Computed values

Crystal, Space group, Case, Functional, Remark, EA [eV], observed
chalcopyrite copper indium diselenide, -, "(110) slab, 6.2-Å-thick slab", GGA-PBE, -, 4.3, "CuInSe2 (chalcopyrite, I-42d): electron affinity 4.7 eV"
antimony(III) sulfide, -, 2D sheet, LDA, -, 4.4, -
YScInN3, No. 44, "(010) slab, 9.5-Å-thick slab", GGA-PBE, -, 2.6, -
GaAlSe3, Cm, "(010) surface, 5.7 Å film", GGA-PBEsol, -, 4.5, -
ordered BiSbTe2.5Se0.5, No. 8, "2D sheet, 1L", LDA, doubtful, 4.7, -
tungsten disulphide, No. 194, "2D sheet, 2 ML", PBE0@PBE, -, 3.3, "WS2 (R3m): electron affinity 3.62 eV (film, 1 layer, inverse photoemission with UPS)"
bismuth antimonide, No. 11, "(010) slab, 11.2-Å-thick slab", r²SCAN, -, 4.4, -
Ga2AlP2As, Cm, "(010) surface, 5.9 Å film", GGA-PBEsol, -, 5.1, -
Al3As2Sb, No. 156, "(11-20) slab, 8.3-Å-thick slab", HSE06@PBE, -, 4.0, -
monoclinic indium monoselenide, No. 12, "2D sheet, 1L", HSE06@PBE, -, 3.4, "InSe (layered, R3m): electron affinity 4.45 eV (few layers)"
KCuS2, No. 63, "(100) slab, 5.4-Å-thick slab", PBEsol+D3(BJ), -, 3.6, -
ScAlAs2, No. 166, "(11-20) slab, 7.6-Å-thick slab", GGA-PBE, -, 4.1, -
RbFeS2, C2/c, "(001) surface, 9.5 Å film", GGA-PBEsol, -, 4.4, -
Si2CGe, P63mc, "(11-20) surface, 6.9 Å film", GGA-PBEsol, -, 4.2, -
Bi3SbSe3Te3, No. 8, "(010) slab, 4.2-Å-thick slab", GGA-PBE, -, 3.2, -
yttrium orthoaluminate, -, "thin (11-20)-oriented layer, thickness ≈ 11 Å, indices referred to the ordered cell, Se substituted for the outermost O", GGA-PBE, -, 4.2, -